compound  space group  case  functional  result  experiment
monoclinic CaO$_6$Pt$_2$Sn  P2/m  temperature: 300, mass of: Pt, mass: 48.0  Boltzmann equation in the hybrid HSE06, with Pt's mass set to 48  HSE06 Boltzmann-transport mean phonon thermal conductivity at 300 K with mass substitution on one element 28.68 W m-1 K-1; largest principal value of the HSE06 BTE lattice thermal conductivity tensor at 300 K after mass substitution on one element 34.55 W m-1 K-1; smallest eigenvalue of κ$_{lat}$ (HSE06, phonon BTE, T = 300 K, one element's mass altered) 22.12 W m-1 K-1; phonon thermal conductivity anisotropy (highest/lowest direction) at 300 K from the Boltzmann equation in HSE06, with mass substitution on one element 1.56; average κ$_L$ without isotope scattering at 300 K (HSE06 BTE, one element's mass modified) 29.22 W m-1 K-1; mean relative phonon linewidth at 300 K (BTE, HSE06, one element's mass changed) 0.94 %  -
ScGa3O6  R3  -  r2SCAN  formation energy per atom -2.5 eV/atom  -
cubic GaLi$_2$Zn  P-43m  -  r2SCAN  ρ$_{calc}$ 4.27 g cm⁻³; energy above the convex hull of competing phases 43 meV/atom; cohesive energy 2.15 eV/atom; total DOS at the Fermi energy 0.25 per eV per atom  -
monoclinic CsP$_3$Rb$_4$Sn  P2$_1$/c  -  r2SCAN+rVV10  cell volume per atom 34 A^3/atom  -
ilmenite O$_3$SnZn  -  -  MPB, on r2SCAN with the gap of HSE06  lower wavelength bound of a waveguide's anomalous-dispersion regime 643 nm  -
In2GaAlSe4  P3m1  carriers: electrons  PBEsol, with the gap widened to HSE06's  high-frequency dielectric constant with the band gap corrected to the HSE06 value 6.2; ε$_{static}$ (E$_g$ widened to the HSE06 value) 8.5  -
Mg2ZnV2O8  I-4  temperature: 200  HSE06  c-axis κ$_l$ at T = 200 K obtained by solving the BTE at the HSE06 level 0.93 W m-1 K-1  -
LiHfPtTl  F-43m  -  r2SCAN+rVV10  net spin moment 0.0 μB per atom  -
tetragonal AlIn$_2$Li$_3$Te$_6$(1 0 5) surface  I-42d  -  r2SCAN  E$_{surf}$ 0.4 J/m²  -
layered CoLiO₂  -  -  r2SCAN+U  ρ$_{calc}$ 5.10 g cm⁻³; energy above the convex hull of competing phases -58 meV/atom  density 5.03 g/cm³
NiAs-type FeN  -  -  r2SCAN  compression modulus 84 GPa  bulk modulus 185 GPa (single crystal, single-crystal synchrotron XRD in a diamond anvil cell)
β-AlGaO$_3$  -  -  HSE06  lattice contribution to the a-axis thermal conductivity at 300 K (HSE06 + BTE) 18.98 W m-1 K-1; b-axis lattice thermal conductivity at 300 K (HSE06, phonon BTE) 35.21 W m-1 K-1; c-axis κ$_l$ at T = 300 K obtained by solving the BTE at the HSE06 level 22.42 W m-1 K-1; HSE06 BTE mean free path Λ$_{50}$ at 50% thermal conductivity accumulation at 300 K 70.3 nm; average isotopically pure lattice thermal conductivity at 300 K (BTE, HSE06) 25.98 W m-1 K-1; Γ$_{4ph}$/Γ$_{total}$ of heat-carrying modes (300 K, BTE, HSE06) 3.2 %  -
rhombohedral Al$_5$P$_4$Si  R3m  -  r2SCAN, for the best-conducting or the mean polarisation  ħω at interband Im ε = 1 (best-conducting or mean polarization) 0.66 eV  -
cubic Po$_2$Ru  Pa-3  -  HSE06  theoretical VBM–CBM gap 0.6 eV  -
trigonal GaNO$_3$Zn$_3$  P3m1  temperature: 300  r2SCAN  phonon thermal conductivity along the c axis at 300 K from r2SCAN Boltzmann transport calculations 33.75 W m-1 K-1  -
hexagonal CN$_3$Ta$_4$(40-41) surface  P-6m2  -  r2SCAN  E$_{surf}$ 3.0 J/m²  -
monoclinic S$_8$V$_5$  C2/m  -  r2SCAN  shear modulus μ 37 GPa; elastic modulus (E) 90 GPa  -
NbTiSrTl₅Se₈  Pc, no. 7  -  HSE06  theoretical smallest valence-to-conduction band separation at the same k-point 2.45 eV; theoretical E$_g$ (with SOC) 2.25 eV  -
monoclinic AgCd$_2$InS$_4$  Cm  -  r2SCAN+rVV10  shear modulus μ 14 GPa; elastic modulus (E) 40 GPa  -
tetragonal As$_4$Cd$_5$Mg  I4$_1$/a  -  r2SCAN+rVV10  formation energy per atom -0.3 eV/atom  -
monoclinic Br$_3$OTb$_2$  C2/m  -  r2SCAN+rVV10  highest principal lattice thermal conductivity (LTC) at 300 K from an r2SCAN phonon BTE calculation 4.60 W m-1 K-1  -
CuBS2  Cc  -  r2SCAN  ρ$_{calc}$ 3.42 g cm⁻³; energy above the convex hull of competing phases 70 meV/atom; cohesive energy 4.37 eV/atom  -
orthorhombic SeSn(1 0 0) surface  Pnnm  -  r2SCAN  ionisation energy 4.5 eV  SeSn (orthorhombic (GeS-type, Pnma)): ionisation energy 4.92 eV ((100) face, XPS secondary cut-off)
monoclinic As$_3$Cs$_2$P$_4$Tl  Cc  gap: HSE06, wavelength: 589, thickness: 500  r2SCAN+rVV10 with independent particles and HSE06's gap, where absorption reaches 1 per μm  threshold energy hν for an absorption coefficient of 1 per micron 2.12 eV  -